Calculated properties

| Compound | Space group | Method | Mean atomic volume [Å³ per atom] | measured |
|---|---|---|---|---|
| Mn | Fm-3m | PBEsol | 10 | Mn (I-43m): volume = 12.21 Å³/atom (298 K, diffraction) |